First-principles data

- GaAl5Sb3As3 (space group Pm), +0.5% uniaxial strain along [001]: GGA-PBE calculated Eg^dir 0.598 eV
- SnSe, sheet, on the lattice of GeSe: HSE06@PBE EA 3.00 eV
- rutile tin dioxide (space group No. 136), +1.5% biaxial strain parallel to (001), zero out-of-plane strain: PET-MAD-S 1.6 (machine-learned potential) minimum optical phonon frequency ω_min at the Γ point (imaginary modes negative) 120.8 cm^-1
- hexagonal antimony triiodide (space group No. 173): PET-MAD-S 1.6+D3(BJ) (machine-learned potential) V/N 41.0 Å³ per atom; vs experimental value: SbI3 (R-3): volume 42.20 Å³/atom (diffraction)
- trigonal Nb₂LiKSe₄ (space group No. 164): GGA-PBEsol E_form -1.09 eV atom⁻¹
- Ruddlesden-Popper Sr2ZrO4 (space group I4/mmm), -2.4% uniaxial strain along [001], other dimensions held: GLLB-SC calculated Eg^dir 6.106 eV
- ZrTi5N6 (space group C2/m): PET-OMat-S (machine-learned potential) V/N 10.1 Å³ per atom
- tetragonal ordered GaAs₀.₂Sb₀.₈ (space group No. 123): r²SCAN (remark: doubtful) density of states within about 0.2 eV of the Fermi energy 0.418 states/eV per atom
- rhombohedral PbRb₂SeSO₆ (space group No. 166), cell parameters taken from Rb₂CdSeSO₆: GGA-PBEsol directionally averaged hole effective mass (harmonic mean) 3.721 mₑ
- SrCrSi3O9 (space group Cc): r²SCAN net magnetization 0.14 μB per atom
- hexagonal zinc germanium nitride (space group No. 187), P = 1.5 GPa: r²SCAN+rVV10 density of states within about 0.2 eV of the Fermi energy 0.349 states/eV per atom
- SnGeSi4N8 (space group Pm), +3% biaxial strain in the (001) plane, other dimensions held: PET-MAD-S 1.6 (machine-learned potential) elastic strain energy 29.24 meV/atom, mean biaxial stress (tension positive) 13.14 GPa
- HfTiSi2 (space group Pmc21), -3% uniaxial strain along [010]: GGA-PBEsol distance from titanium to the furthest atom in its first coordination sphere 2.771 Å, average transverse strain 0.774 %
- cubic titanium nitride fluoride (space group No. 216), cell parameters taken from HfNF: GGA-PBEsol calculated bandgap energy 1.40 eV
- orthorhombic SnHfSrPbO₆ (space group No. 47): GGA-PBE (remark: without LO-TO splitting) highest-frequency Γ mode without LO–TO splitting 777 cm^-1
- orthorhombic CoCdO₂ (space group No. 26), collinear AFM, moments changing sign from one (100) plane to the next: GGA-PBEsol highest spin moment of any atom 2.286 μ_B, energy relative to the ferromagnetically initialized state -29.01 meV per Co atom
- monoclinic V₂BiTaO₁₀ (space group No. 6), P = 4 GPa: GGA-PBE V/N 13.6 Å³ per atom
- FeNiBi2 (space group Cmmm): GGA-PBEsol E_form 0.24 eV atom⁻¹
- HfZrS4 (space group P2/m), +2% biaxial strain in the (100) plane, other dimensions held: GGA-PBE calculated bandgap energy 0.86 eV
- monoclinic WHfO₅ (space group No. 6), +3.6% [010]/[001] shear strain: AM05 calculated Eg^dir 1.794 eV
- zinc-blende boron phosphide (space group No. 216): PBE+D3(BJ) calculated bandgap energy 1.33 eV; vs experimental value: band gap 2.0 eV (300 K)
- PbBi (space group R-3m): TPSS (remark: doubtful: it includes the strain energy of another functional's geometry) E − E(C2/m) -100.5 meV/atom
- monoclinic ordered Ta₀.₂₅Nb₀.₇₅Se₂ (space group No. 10): GGA-PBEsol shortest center-to-vertex distance in the Nb coordination polyhedron 2.546 Å, distance from niobium to the furthest atom in its first coordination sphere 2.604 Å
- cubic Sr₂NaO₆I (space group No. 225): MACE-MPA-0 (machine-learned potential) V/N 13.9 Å³ per atom
- Zr4AlCd (space group P-6m2): PET-OMAD-S (machine-learned potential) Voigt–Reuss–Hill shear modulus 38.75 GPa, E_VRH 102.6 GPa, C11 154.2 GPa, C12 92.34 GPa, C13 51.50 GPa, C33 172.7 GPa
- titanium nitride, P = 9 GPa: GGA-PBE C44 171.0 GPa, Poisson's ratio (Voigt–Reuss–Hill average) 0.233, isotropic aggregate VP 10.32 km s⁻¹, aggregate shear-wave velocity VS 6.084 km s⁻¹, elastic Debye temperature θD 954.4 K; vs experimental value: TiN (B1, Fm-3m) at ambient pressure: Debye temperature 636 K (calorimetric, computed per mole of metal atoms only, low-temperature specific heat); TiN (Fm-3m) at ambient pressure: Poisson's ratio 0.222 (ceramic, hot isostatically pressed at 180 MPa, about 99.3% dense, vibrating discs), longitudinal speed of sound 9.4 km/s (Brillouin scattering), transverse speed of sound 5.72 km/s (Brillouin scattering); TiN (cubic, Fm-3m) at ambient pressure: C44 163 GPa
- cubic ScLiTl₂F₆ (space group No. 225), P = 6 GPa: MACE-MPA-0 (machine-learned potential) V/N 13.8 Å³ per atom
- Si3GeO8 (space group Cm): GGA-PBEsol mass per unit volume 4.327 g/cm3, mean nearest-neighbor separation 1.776 Å, lattice parameter a 9.346 Å, unit cell dimension b 3.555 Å, unit-cell edge length c 7.109 Å, ∠(a, c) of the conventional cell 112.2 degrees
- monoclinic CrMo₂Ta₃N₆ (space group No. 12): GGA-PBE lattice parameter a 14.84 Å, unit cell dimension b 2.901 Å, unit-cell edge length c 5.697 Å, mass per unit volume 11.79 g/cm3, mean nearest-neighbor separation 2.161 Å, ∠(a, c) of the conventional cell 90.02 degrees
- Sn2ZnO3 (space group C2/m), +1% biaxial strain in the (001) plane: r²SCAN distance from tin to the furthest atom in its first coordination sphere 2.214 Å, strain component in the direction normal to (001) -0.130 %
- monoclinic NiPt₃Ge₂Si₂ (space group No. 6): GGA-PBEsol E_form -0.58 eV atom⁻¹
- Be3Zn3SSe5 (space group P3m1): GGA-PBEsol mass per unit volume 4.700 g/cm3, mean nearest-neighbor separation 2.279 Å, lattice parameter a 3.765 Å, unit-cell edge length c 18.71 Å, mean Be-site bond distance (CN = 4) 2.271 Å